With TASK, we obtain for stannic sulfide (space group Fd-3m, no. 227) (-2.4% [001] uniaxial strain) a computed smallest direct gap of 2.014 eV. Experimentally, unstrained SnS2 (CdI2 type (C6), P-3m1) has a smallest direct gap of 2.88 eV (direct transition, optical absorption).
Calculations on intermetallic Pt2Cu2Al (space group I4/mmm, no. 139) with HSE06 yield a formation energy of -0.67 eV per atom.
With HSE06, we obtain for Cl1 K3 O4 Te1 (space group P-43m, no. 215) a formation energy of -1.55 eV per atom.
With LDA (VWN), we obtain for Bi4 Ge1 Te7 (space group P-3m1, no. 164) (-2.4% [11-20] uniaxial strain) a computed smallest direct gap of 0.511 eV. As measured, unstrained Bi4 Ge1 Te7 (P-3m1) has a band gap of 0.21 eV (powder, temperature dependence of resistivity in the intrinsic region).
Calculations on Ba2Mg3Ge (barium magnesium germanide) (space group R-3m, no. 166) with r2SCAN yield a density of states within about 0.2 eV of the Fermi level of 0.665 states/eV per atom.
Calculations on Sb4Se3 (space group R-3m) with r2SCAN+D3(BJ) yield a lattice constant a of 4.118 Å, a lattice constant c of 81.07 Å, a density of 6.059 g/cm³ and a mean distance to the nearest neighbour of 2.849 Å.
Calculations on intermetallic PdNiSn4 (space group P4/mmm, no. 123) with vdW-DF3-opt1 yield a volume of 21.2 Å³ per atom.
With PBEsol, we obtain for Br1 Cl4 In3 Na2 (space group C2/m, no. 12) (remark: doubtful) an electron effective mass of 0.37 electron masses.
With r2SCAN, we obtain for MnIrPtAu (space group Pmmm) a density of states within about 0.4 eV of the Fermi level of 0.814 states/eV per atom and a largest spin moment on one atom of 4.114 μB.
With PBEsol+DMFT, we obtain for Hf2Ru6C (space group Fm-3m) a largest lasting moment of a d shell in the paramagnet of 0.103 μB, a largest instantaneous moment of a d shell of 1.521 μB and a mass enhancement of the quasiparticles of 1.149.
Calculations on MgScPt (space group I4mm) with LDA yield a formation energy of -0.79 eV per atom.
With AK13, we obtain for NaLi2Sb (space group Fm-3m) a computed band gap of 2.31 eV.